Computed values

Task: estimate the SCAN+rVV10 result for CuMgP (P6₃mc, no. 186) (remark: doubtful: it includes the strain energy of another functional's geometry).
Answer: formation energy -0.5 eV/atom

Q: What does r²SCAN+rVV10 give for Ni substituting for Si in Sc₃SiC (Pm3̄m, no. 221) (1-in-7 replacement) (remark: doubtful: it includes the strain energy of another functional's geometry)?
A: The substitution energy is 1.7 eV.

Task: estimate the PBEsol result for the (110) surface of DyPd2In (Fm-3m) (4.7 Å film).
Answer: surface energy 0.9 J/m2

Experiment gives Rb2Te (phase not stated) an ionisation energy of 3.7 eV (photoemission threshold).
Q: What does WC give for a (010) slab of α-Rb₂Te (Pnma, no. 62) (11.0 Å slab)?
A: The ionization potential is 2.8 eV.

Task: estimate the r²SCAN+SOC result for a (100) slab of CuAg (P4/nmm, no. 129) (8.5 Å slab).
Answer: density of states within about 0.2 eV of the Fermi level 0.296 states/eV per atom

Task: estimate the r2SCAN result for a (110) slab of SnMn₂Sr₂O₈ (C2/m, no. 12) (10.4 Å slab).
Answer: surface energy 0.9 J/m2

Q: What does AM05 give for Zn substituting for Ga in GaAgO₂ (Pna2₁, no. 33) (1-in-8 replacement) (remark: doubtful)?
A: The net spin moment of the cell is 0.000 μB and the largest spin moment on one atom is 0.000 μB.

Task: estimate the GW (G0W0 from r²SCAN) result for Si substituting for C in beta-CdC₂O₄ (25% Si-doped).
Answer: calculated widest gap near the Fermi level 5.196 eV and calculated gap between filled and empty levels 5.196 eV

Task: estimate the mBEEF result for Au substituting for Ru in Nb6RuIn (Pm-3) (1 in 4) (remark: doubtful: it includes the strain energy of another functional's geometry).
Answer: substitution energy 0.3 eV

Task: estimate the PET-MAD-S 1.6 (machine-learned potential) result for a (010) slab of CuPtLa₂Ge₄ (Amm2, no. 38) (8.7 Å slab).
Answer: surface energy 1.1 J/m2

Task: estimate the TM result for MgHgTe2 (P3m1).
Answer: volume 34 Å³/atom

Experiment gives NdScO3 (Pnma) an ordered moment of 2.07 μB (for Nd, 0.5 K, powder neutron diffraction).
Q: What does r²SCAN-L give for NdScO3 (Pnma)?
A: The largest spin moment on one atom is 2.773 μB.

Q: What does TASK give for a (010) slab of Ba₂Se₃ (P1̄, no. 2) (9.8 Å slab)?
A: The ionization potential is 3.7 eV.

Q: What does r2SCAN give for C substituting for B in Pt₃B (P222₁, no. 17) (1-in-8 replacement)?
A: The lattice constant a is 3.820 Å, the lattice constant b is 7.260 Å, the lattice constant c is 3.969 Å, the mean distance from the doped site to its 6 nearest neighbours is 2.132 Å and the change in volume per atom is -0.141 %.

Task: estimate the HSE06 result for a (100) slab of ordered In₀.₅Ga₀.₅S₀.₅Se₀.₅ (P2/m, no. 10) (18.9 Å slab) (remark: doubtful).
Answer: work function 4.7 eV

Q: What does r²SCAN+rVV10 give for Re substituting for In (site 2 of 2) in gamma-InSe (R3m) (1 in 14)?
A: The substitution energy is 4.2 eV.

Task: estimate the r2SCAN result for a neutral N-on-C antisite in Ti4Si2CN (P-3m1) (32-atom cell).
Answer: density of states within about 0.4 eV of the Fermi level 0.396 states/eV per atom

Task: estimate the SevenNet-l3i5+D3(BJ) (machine-learned potential) result for a neutral As self-interstitial in La₆P₃As₂Bi (P1̄, no. 2) (36-atom simulation cell, with respect to the elemental phases).
Answer: formation energy 1.2 eV

Q: What does r²SCAN+SOC give for a (101̄0) slab of ZrSc₂N₃ (P3̄m1, no. 164) (5.5 Å slab) (remark: doubtful: it includes the strain energy of another functional's geometry)?
A: The surface energy is 2.8 J/m2.

Q: What does PBEsol+DMFT give for a (100) slab of NiPt₄Fe₄ (I4/mmm, no. 139) (8.1 Å slab)?
A: The largest lasting moment of a d shell in the paramagnet is 2.740 μB and the largest instantaneous moment of a d shell is 2.923 μB.

Task: estimate the PBEsol result for Sr5Ga2Sn (Fmmm).
Answer: density of states within about 0.4 eV of the Fermi level 0.828 states/eV per atom

Task: estimate the DSH result for F substituting for O (site 2 of 6) in ordered Hf₂.₅Zr₀.₅N₂O₃ (Cm, no. 8) (8.33% F-doped) (remark: doubtful).
Answer: net spin moment of the cell 0.000 μB and largest spin moment on one atom 0.000 μB

Task: estimate the r²SCAN+SOC result for In₆Pt (P4/mmm, no. 123).
Answer: density of states within about 0.4 eV of the Fermi level 0.442 states/eV per atom

Task: estimate the PET-MAD-S 1.6 (machine-learned potential) result for CsFrH₂O₂ (Cm, no. 8).
Answer: shear modulus (Hill average) 14.15 GPa, Young's modulus (Hill average) 34.86 GPa, energy of mixing from FrHO and CsHO in the Cmc21 structure 9.308 meV/atom, Poisson's ratio (Hill average) 0.232, longitudinal speed of sound in a polycrystal 2.695 km/s and transverse speed of sound in a polycrystal 1.592 km/s